Simulation summary

PBE gives NbTi2Mo3N6 (P3m1) (7.5 GPa) a density of states within about 0.4 eV of the Fermi level of 0.517 states/eV per atom.
PBEsol gives LaMnSi (P4/nmm) (spins alternating (001) planes) a density of states within about 0.4 eV of the Fermi level of 0.889 states/eV per atom, a largest spin moment on one atom of 1.769 μB and an energy relative to the ferromagnetic start of 9.97 meV per Mn atom. Experiment gives LaMnSi (P4/nmm) an ordered moment of 3.27 μB (for Mn, at 1.4 K, by neutron diffraction, on a polycrystal).
PBE gives Ni6MoSi6 (P6/mmm) (+1.2% equibiaxial strain in (0001)) (remark: doubtful) a density of states within about 0.4 eV of the Fermi level of 0.431 states/eV per atom.
r²SCAN+rVV10 predicts that Ba3ZrOsO7 (I4mm) has a density of states within about 0.4 eV of the Fermi level of 0.178 states/eV per atom, a spin polarisation near the Fermi level of -44.25 % and a largest spin moment on one atom of 0.959 μB.
LAK predicts that Hf3NbFe8 (P3m1) (+0.8% uniaxial strain along [0001]) has a density of states within about 0.4 eV of the Fermi level of 0.518 states/eV per atom, a spin polarisation near the Fermi level of 17.94 % and a largest spin moment on one atom of 2.649 μB.
PBE+D3(BJ) predicts that Pt5SSe5Te4 (P3m1) (remark: doubtful: the average over energy may be far from the value at the Fermi level itself, and can even change the other way) has a density of states within about 0.4 eV of the Fermi level of 0.330 states/eV per atom.
rVV10 predicts that Ga2Al4N3Sb3 (P3m1) (0.5 GPa) has a density of states within about 0.4 eV of the Fermi level of 0.309 states/eV per atom.
PBE+D3(BJ) gives W3VS8 (Imm2) (+1% uniaxial strain parallel to [100]) a density of states within about 0.4 eV of the Fermi level of 0.237 states/eV per atom, an energy relative to the unstrained cell of 1.132 meV/atom and a uniaxial stress, positive in tension of 2.182 GPa.